Simulation summary

r2SCAN+D4 run on (S₃Br₃)(AsF₆) (P1, #1) finished: ρ = 3.22 g/cm3, energy above the convex hull of competing phases = 12 meV per atom
PBE run on CsMgSb (P4/nmm, #129) finished: mean atomic volume = 37.6 Å^3/atom
r2SCAN run on Zr₂RhPd (P4/mmm, #123) finished: net magnetic moment μ = 0.00 μB/atom
r2SCAN run on delafossite CuCoO₂ finished: K_0 = 206 GPa
r2SCAN+rVV10 run on Rb₂KNaS₄ (P6̄m2, #187) finished: net magnetic moment μ = 0.00 μB/atom
PBEsol, Reuss's bound at 300 K run on U4ZrC3 (R-3m) finished: Reuss-averaged bulk modulus at 300 K (PBEsol) = 234.7 GPa
HSE06 run on CsBaLa₃Sb₂Se₃ (R3m, #160) finished: net magnetic moment μ = 0.00 μB/atom
r2SCAN run on Ta₂VPN (Cmcm, #63) finished: largest site-resolved magnetic moment = 0.80 μ_B, volume magnetization μ_0M = 0.00 T, magnitude of the spin polarisation of the Fermi-level density of states = 0.0 %, magnetic energy difference ΔE = E_other − E_FM (lowest-energy other order) = -19.1 meV per magnetic atom
HSEsol run on La₄OsBrCl₃ (P1̄, #2) finished: formation energy = -1.62 eV per atom
r2SCAN+U run on SrFe3O4 (Pm-3n) (remark: the magnetic order is undecided) finished: net magnetic moment μ = 0.00 μB/atom
r2SCAN run on BaAuSb (P63/mmc) finished: mean atomic volume = 31.3 Å^3/atom [lab value: volume = 30.23 Å³/atom (diffraction)]
r2SCAN+rVV10 run on YCuS2 (R-3m) finished: formation energy = -1.46 eV per atom
r2SCAN+D4 run on GeBr₂Cl (C2/m, #12) finished: formation energy = -0.79 eV per atom
r2SCAN+U run on Cs₃MnCl₄ (R3̄m, #166) finished: ρ = 2.93 g/cm3, energy above the convex hull of competing phases = 148 meV per atom
r2SCAN run on LaWN₃ (C2/c, #15) finished: mean atomic volume = 16.6 Å^3/atom
HSE06 run on vacancy-ordered double perovskite Cs₂ZrBr₆ finished: calculated direct band gap = 3.88 eV [lab value: Cs2ZrBr6 (Fm-3m): optical gap = 3.76 eV (nanostructure, UV-visible absorption onset)]
r2SCAN+rVV10 run on PbF₂ (I4̄2m, #121) finished: mean atomic volume = 15.5 Å^3/atom [lab value: PbF2 (Fm-3m): volume = 17.46 Å³/atom (diffraction)]
r2SCAN+rVV10 run on Cs₂O (Pnma, #62) finished: formation energy = -1.18 eV per atom [lab value: Cs2O (hexagonal, R-3m): formation enthalpy = -346 kJ/mol, or -1.195 eV/atom (298 K)]
r2SCAN+U run on Li3TiV3O8 (R-3m) finished: mean atomic volume = 9.7 Å^3/atom
PBE run on HfTiMo (Imma, #74) finished: formation energy = -0.08 eV per atom
r2SCAN run on W₃Pt (P6₃/mmc, #194) finished: ρ = 19.71 g/cm3, cohesive energy (E_coh) = 7.31 eV per atom, DOS at E_F = 1.15 per eV per atom
r2SCAN run on Mg₃SiS₄Br₂ (Pnma, #62) finished: net magnetic moment μ = 0.00 μB/atom
HSE06 run on CaMgBeN2 (P4/nmm) finished: calculated band-gap energy = 2.05 eV
r2SCAN run on CsMn₄AsS₃ (Amm2, #38) finished: mean atomic volume = 28.1 Å^3/atom
r2SCAN run on fergusonite PrNbO₄ finished: ρ = 6.01 g/cm3, energy above the convex hull of competing phases = -98 meV per atom
r2SCAN run on YAsP₄ (P2₁/m, #11) finished: ρ = 3.77 g/cm3, energy above the convex hull of competing phases = 15 meV per atom, cohesive energy (E_coh) = 4.05 eV per atom
r2SCAN run on BaCu2F7 (Imma) finished: ρ = 4.32 g/cm3, cohesive energy (E_coh) = 4.08 eV per atom, DOS at E_F = 0.302 per eV per atom
r2SCAN run on Y₂ZrO₅ (C2/c, #15) finished: formation energy = -3.78 eV per atom
r2SCAN run on Ni₂FeGe (Fm3̄m, #225) finished: G-modulus = 44 GPa, E = 123 GPa
r2SCAN run on CsAg2As (P4/nmm) finished: mean atomic volume = 31.6 Å^3/atom
r2SCAN run on CrMoSb₂O₆ (R3, #146) finished: formation energy = -1.73 eV per atom
HSE06 run on Na₃LaAl₂P₄ (Cm, #8) finished: calculated direct band gap = 2.15 eV